First-principles data

r²SCAN gives MoO3-II [P21/m] a theoretical lowest direct bandgap of 3.25 eV. Measurements on MoO3 (orthorhombic alpha-MoO3, Pnma) find a smallest direct gap of 3.2 eV (nanostructure, diffuse reflectance spectroscopy).

HSE06 gives orthorhombic MgPt3O6 [Cmmm, orthorhombic] a theoretical lowest direct bandgap of 1.40 eV.